Task: estimate the PBEsol result for TiVO4 in Pc.
Answer: net magnetic moment μ 0.17 μB/atom

Task: estimate the rev-vdW-DF2 result for MgGeN₂ in No. 156 (remark: without LO-TO splitting).
Answer: top zone-centre optical mode 798 cm^-1

Task: estimate the PBEsol result for ZrSiTe in No. 129 (remark: doubtful).
Answer: unit cell dimension c 9.107 Å
As measured, it has a = 3.69, c = 9.496 Å (tetragonal, single crystal).

Q: What does PBEsol give for PbZnSSe in No. 25 (remark: doubtful)?
A: The m_e* is 0.42 m₀.

Task: estimate the LDA result for Tl₂FBr in No. 123.
Answer: m_e* 0.35 m₀

Task: estimate the LDA result for δ′-NbN in P63/mmc (+2% uniaxial strain along [0001]).
Answer: density of states within about 0.2 eV of the Fermi energy 0.190 states/eV per atom, average Fermi velocity 4.557 10⁵ m/s, E_strain 7.471 meV per atom and σ (uniaxial, tension positive) 11.95 GPa

Q: What does r2SCAN give for HfNb3N4 in Imm2 (+2% biaxial strain in the (100) plane)?
A: The density of states within about 0.2 eV of the Fermi energy is 0.346 states/eV per atom, the E_strain is 16.80 meV per atom and the mean in-plane stress (negative in compression) is 12.21 GPa.

Q: What does EAM (force field) give for AgCuAl₂ in No. 187 ((0001) in-plane biaxial strain of -1.5%, no out-of-plane cell relaxation) (remark: doubtful: it relaxed to a cell whose proportions differ from the given one's by over 8%)?
A: The E_strain is 6.090 meV per atom and the mean in-plane stress (negative in compression) is -4.283 GPa.

Q: What does PBEsol give for hexagonal Na₃Sb in No. 194 (uniaxial strain ε = +1% along [11̄00])?
A: The average volume per atom is 28.9 Å³/atom.
Experimentally, unstrained Na3Sb (P63/mmc) has a volume of 29.48 Å³/atom (diffraction).

Task: estimate the r2SCAN result for TiO₂ in No. 225 (at the lattice parameters of HfO₂).
Answer: average nearest-neighbor distance 2.180 Å and mean distance between the titanium site and the 8 closest atoms 2.180 Å

Task: estimate the PBE+D3 result for HgMgSeTe in R3m.
Answer: average volume per atom 24.8 Å³/atom

Task: estimate the HSEsol result for InCu7O4 in P2/m.
Answer: calculated smallest direct gap 1.502 eV

Task: estimate the mBJ result for AlPb₂NbO₆ in No. 25 (remark: doubtful).
Answer: m_e* 1.28 m₀

Q: What does PBE give for CuS₂ in No. 58?
A: The average volume per atom is 16.7 Å³/atom.
When CuS2 (P21) is measured, the volume is 15.50 Å³/atom (293 K, diffraction).

Task: estimate the r2SCAN result for BaAgAs in No. 194.
Answer: average volume per atom 27.8 Å³/atom
Measurements on it find a volume of 27.32 Å³/atom (diffraction).

Task: estimate the PET-MAD-S 1.6+D3(BJ) (machine-learned potential) result for kyanite (Al₂SiO₅).
Answer: average volume per atom 9.1 Å³/atom
Experiment gives Al2SiO5 (P-1) a volume of 9.17 Å³/atom (diffraction).

Task: estimate the PBE+D3(BJ) result for MgZnCl₄ in No. 12.
Answer: minimum distance from Mg to its nearest neighbors 2.492 Å and maximum first-shell bond length around magnesium 2.498 Å

Q: What does rSCAN give for Mn6GaSnC2 in P4/mmm (remark: doubtful: it includes the strain energy of another functional's geometry)?
A: The ΔE_f is 0.00 eV per atom.

Task: estimate the PBE result for SmCrSn₃ in No. 194.
Answer: cell parameter a 6.791 Å and unit cell dimension c 6.020 Å

Task: estimate the MACE-MPA-0 (machine-learned potential) result for Pb₃W₂O₉ in No. 167 (remark: without LO-TO splitting).
Answer: top zone-centre optical mode 790 cm^-1

Q: What does GW (G₀W₀@PBE) give for wurtzite AlN in P63mc (-0.5% uniaxial strain along [1-100])?
A: The calculated smallest direct gap is 5.690 eV.
In experiments on unstrained AlN (2H, P63mc), the band gap is 6.2 eV (direct).

Task: estimate the MACE-MPA-0+D3(BJ) (machine-learned potential) result for Li₂SrTa₂O₇ in No. 139.
Answer: ΔE_f -3.01 eV per atom

Q: What does PBE give for Sr₂MgWO₆ in No. 124?
A: The configurational energy (I4/m ordering taken as zero) is 94.81 meV per atom.

Q: What does PBE give for MgZn₂O₃ in No. 8 (+2% (010) biaxial strain)?
A: The reciprocal of the direction-averaged inverse hole effective mass is 0.682 m₀, the E_strain is 5.330 meV per atom and the mean in-plane stress (negative in compression) is 3.682 GPa.